Computed values

Within GGA-PBE, ZnNi2O4 [Imma] (under uniaxial strain of -0.75% in the [100] direction) is found to have an atomic volume of 10.2 Å³/atom. As measured, ReSTe (F-43m) has a volume of 21.19 Å³/atom (diffraction). ReSTe [F-43m] was studied in PET-OMat-S+D3(BJ) (machine-learned potential), where its atomic volume equals 20.9 Å³/atom. CdMnSeTe [I-4m2] (using the CdZnSeTe cell parameters) was studied in GGA-PBE, where its largest atomic spin magnetic moment equals 4.265 μB. Within GGA-PBEsol, ScNi5 [P6/mmm] (under uniaxial strain of -2.4% in the [0001] direction) is found to have a density of states within about 0.2 eV of the Fermi energy of 0.984 states/eV per atom, a near-EF spin polarization of -28.93 % and a largest atomic spin magnetic moment of 0.382 μB. Within PET-MAD-S 1.6+D3(BJ) (machine-learned potential), Bi3SbSe3Te3 [R3m] ([11-20]–[1-100] shear strain: +4.5%) is found to have an energy difference ΔE with respect to the unstrained lattice of 4.638 meV/atom and a shear stress τ of 1.059 GPa. Within GGA-PBEsol, W2TaN3 [Immm] is found to have a density of states within about 0.4 eV of the Fermi energy of 0.467 states/eV per atom. B1 SiC was studied in GGA-PBEsol, where its density of states within about 0.2 eV of the Fermi energy equals 0.140 states/eV per atom. Experimentally, Ni3Te2 (P21/m) has a volume of 17.41 Å³/atom (diffraction). Ni3Te2 [P21/m] was studied in GGA-PBEsol, where its atomic volume equals 16.6 Å³/atom. ordered CdS0.5Se0.5 [P4/mmm] (under uniaxial strain of +0.8% in the [001] direction) was studied in PBEsol+SOC, where its energy difference ΔE with respect to the unstrained lattice equals 0.449 meV/atom and its σ_uniaxial (tensile > 0) equals 0.839 GPa. Within HSE06@PBE, CaAl2HfO6 [I-42m] is found to have a theoretical lowest direct band-gap energy E_dir of 4.988 eV. A sheet of HfSSe was studied in vdW-DF-C09 (remark: doubtful: it includes the strain energy of another functional's geometry), where its ΔEf equals -1.51 eV/atom. Within MACE-MPA-0 (machine-learned potential), NiAg [P-6m2] is found to have an atomic volume of 14.6 Å³/atom. Within HSE06@PBE, Mg5ZnO6 [Cmmm] (at 5 GPa) is found to have a theoretical lowest direct band-gap energy E_dir of 5.957 eV. A nanosheet of GeS (+1.5% uniaxial strain along the shortest lattice vector) was studied in HSE06@PBE, where its theoretical band gap Eg equals 2.39 eV. As measured, CuInTe2 (I-42d) has a band gap of 1.06 eV. chalcopyrite CuInTe2 was studied in PBE+D3(BJ) (remark: doubtful: the gap is so narrow that the bands may be crossed or inverted), where its theoretical band gap Eg equals 0.09 eV. PtPdTe2Se2 [Pm] (under uniaxial strain of +1.2% in the [010] direction) was studied in LAK, where its density of states within about 0.2 eV of the Fermi energy equals 0.364 states/eV per atom. Within r²SCAN, cubic SrVO3 [Pm-3m] is found to have a density of states within about 0.2 eV of the Fermi energy of 0.282 states/eV per atom and a near-EF spin polarization of 87.55 %. Within HSE, Sc2GaN3 [P-3m1] (+1% (0001) biaxial strain) is found to have a theoretical band gap Eg of 1.87 eV. AgNbS3 [R3] (R3 order with 50% unlike pairs) was studied in GGA-PBEsol (remark: doubtful: the gap is so narrow that the bands may be inverted), where its electron band mass equals 0.76 m₀. MnCo [Pm-3m] was studied in GGA-PBEsol, where its elastic stiffness constant C12 equals 172.9 GPa, its elastic stiffness constant C44 equals 148.0 GPa, its largest atomic spin magnetic moment equals 2.644 μB, its Poisson's ratio νH in the Hill approximation equals 0.282, its longitudinal acoustic velocity (polycrystalline average) equals 6.699 km/s and its polycrystalline transverse sound velocity equals 3.692 km/s. Within GGA-PBE, ordered Ge0.75Si0.25O2 [Immm] is found to have an electron band mass of 0.25 m₀. wurtzite InN [P63mc] (+3% biaxial (0001) strain at constant perpendicular cell length) was studied in GGA-PBEsol, where its energy difference ΔE with respect to the unstrained lattice equals 25.29 meV/atom and its avg. in-plane stress (+ = tension) equals 8.385 GPa. Within GGA-PBEsol, Hf2ZrO6 [Immm] is found to have a ΔEf of -3.49 eV/atom. cubic CaTiO3 [Pm-3m] was studied in GGA-PBEsol (remark: doubtful), where its directionally averaged hole effective mass (harmonic mean) equals 1.126 m₀.